First-principles data

tetragonal Sr2NiMoO6; LDA+U; largest on-site spin moment: 1.772 μB; vs measured: ordered moment = 1.88 μB (for Ni, 20 K, neutron powder diffraction)
K2SeBr6 (No. 225), -1% [111] uniaxial strain; GLLB-SC; theoretical minimum direct band gap: 3.208 eV
TiMoN2 (No. 164); PBEsol; density of states within about 0.2 eV of the Fermi energy: 0.270 states/eV per atom; mean carrier speed at the Fermi energy: 3.698 10⁵ m/s
FePd2Pt (No. 69), collinear AFM, moments changing sign from one (001) plane to the next; BLYP; magnetization M: 0.00 μB/atom
MoSe2, isolated sheet; PBE; mean in-plane stiffness (2D Young's modulus): 103.9 N/m
WS3 (No. 221), +4.5% equibiaxial strain in (001), other strain components zero; PBEsol; energy relative to the unstrained structure: 70.54 meV per atom; mean in-plane stress (negative in compression): 9.077 GPa
W3MoSe3Te5 (Pm), -0.8% uniaxial strain along [010]; LDA; density of states within about 0.4 eV of the Fermi energy: 0.295 states/eV per atom
In6GaP5As2 (I4mm), +0.8% biaxial strain in the (001) plane; WC (remark: doubtful: the average over energy may be far from the value at the Fermi level itself, and can even change the other way); density of states within about 0.4 eV of the Fermi energy: 0.451 states/eV per atom